DFT results

With derived from r2SCAN and from the RPA on formation and cohesion (on r2SCAN's orbitals), we obtain for intermetallic LaMg2Pd in Cmcm an abs(ΔE_f(RPA) − ΔE_f(DFT)) of 0.02 eV per atom. Calculations on 2H-SnS2 in P-3m1 with r2SCAN+rVV10 yield an E_f of -0.52 eV per atom. Experimentally, it has a formation enthalpy of -153.6 kJ/mol, or -0.53049 eV/atom (berndtite, 298 K). With HSE, we obtain for bridgmanite (MgSiO3) in Pnma a theoretical band-gap energy of 7.95 eV. As measured, MgSiO3 (enstatite, Pbca) has a band gap of 8.8 eV (300 K, normal-incidence specular reflectance). Calculations on cesium iridium oxide (Cs3IrO4) in Pnma with r²SCAN yield a D_calc of 5.64 g/cm^3, a formation energy with respect to competing phases of 136 meV/atom and an E_coh of 3.80 eV per atom. Calculations on half-Heusler ZrPdGe in F-43m with HSE yield an E_f of -0.94 eV per atom. Calculations on Mn4N3 in I4/mmm with r²SCAN yield a D_calc of 6.14 g/cm^3, a formation energy with respect to competing phases of 27 meV/atom, an E_coh of 4.46 eV per atom and a DOS at the Fermi level of 0.34 per eV per atom. Calculations on α-GaF3 with AFQMC on cohesion (against r2SCAN) yield an AFQMC correction to E_coh of -0.02 eV per atom. With AMSET (on r2SCAN+U's bands), we obtain for BaNiO2 in Cmcm an electron mobility in the cell of 2.8 cm² V⁻¹ s⁻¹ and a hole mobility (μ_h) of the cell's absorber of 2.0 cm² V⁻¹ s⁻¹. Calculations on yttrium silver mercury fluoride (YAgHg2F8) in I422 with r²SCAN yield a net magnetic moment μ of 0.00 μ_B/atom. Calculations on Zr3SiO in Cmcm with r²SCAN yield a mean atomic volume of 16.5 Å3/atom. With r2SCAN+U, we obtain for Gd2Mo3O12 in Pba2 a D_calc of 4.53 g/cm^3 and a formation energy with respect to competing phases of 11 meV/atom. When Gd2Mo3O12 (phase not stated) is measured, the density is 4.58 g/cm³ (single crystal). Calculations on intermetallic Ti4PdCu in P4/mmm with r²SCAN yield a D_calc of 6.41 g/cm^3, a formation energy with respect to competing phases of 9 meV/atom, an E_coh of 4.73 eV per atom and a DOS at the Fermi level of 0.43 per eV per atom. With r²SCAN, we obtain for the (001) surface of Ti6AuGa5 in Immm a surface energy per unit area of 1.56 J/m2. With r2SCAN+U, we obtain for aluminum vanadium oxide (Al4V2O9) in P-3c1 a mean atomic volume of 9.1 Å3/atom. Calculations on NaC6H3O4N2·2H2O in P-1 with r²SCAN yield an E_f of -0.72 eV per atom. With r²SCAN, we obtain for LiAsTeO6 in R3 a net magnetic moment μ of 0.00 μ_B/atom. Calculations on the (101) Ag2ZnSiTe4 surface in I-4 with r2SCAN+rVV10 yield a surface energy per unit area of 0.41 J/m2. With r²SCAN, we obtain for intermetallic ZrBe2 in P6/mmm an E_f of -0.19 eV per atom. Calculations on the (100) intermetallic TiAl2 surface in Cmmm with r²SCAN yield a surface energy per unit area of 1.89 J/m2. With r²SCAN, we obtain for LaPS in Pnma a compression modulus of 73 GPa. Calculations on AlAsO3 in R-3 with r²SCAN yield a shear modulus G of 31 GPa and a Young modulus of 74 GPa. With r²SCAN, we obtain for cobalt nitride (Co8N) in Fm-3m (remark: not an altermagnet) a spin polarisation of the current along its most favourable direction of 0.00 %, a largest altermagnetic band splitting of 0.00 eV and an average AM spin splitting of 0.000 eV. Calculations on the (21-31) surface of HfMoP in P-62m with r2SCAN+rVV10 yield a surface energy per unit area of 2.84 J/m2. Calculations on Heusler Co2FeIn in Fm-3m with r²SCAN yield a shear modulus G of 74 GPa and a Young modulus of 194 GPa. With HSE06, with r2SCAN's spin-orbit correction, we obtain for chalcopyrite ZnSiAs2 in I-42d a theoretical absorber band gap in the cell of 1.71 eV. Measurements on it find a band gap of 1.7 eV (chalcopyrite, 298 K). Calculations on the (10-11) trigonal KLiSO4 surface with r2SCAN+rVV10 yield a surface energy per unit area of 0.56 J/m2. With the RPA on formation and cohesion (on r2SCAN's orbitals), we obtain for trirutile MgSb2O6 an E_coh (RPA) of 4.37 eV per atom and a ΔE_f^RPA of -1.98 eV per atom. In experiments on it, the formation enthalpy is -1743 kJ/mol, or -2.007 eV/atom (bystromite (tetragonal), powder, 298.15 K, high-temperature oxide melt solution calorimetry). Calculations on Sc2IrO6 in P321 (double counting: following, bands: r2scan, kelvin: 600) with r2SCAN+DMFT at 600 K, paramagnetic yield a band gap of the paramagnetic state from DMFT of 0.0 eV, a DMFT local moment m_loc on long timescales of 1.96 μB and an equal-time local moment from DMFT of 2.354 μB. With r2SCAN+U, we obtain for spiroffite-type Co2Te3O8 a mean atomic volume of 14.7 Å3/atom. With r²SCAN, we obtain for the (100) surface of potassium indium selenide (KInSe2) in I4/mcm a surface energy per unit area of 0.23 J/m2. With r²SCAN, we obtain for the (11-21) LiHo3GeS7 surface in P6_3 a surface energy per unit area of 0.77 J/m2. With r²SCAN, we obtain for SrAl2As2O7 in R32 a compression modulus of 72 GPa.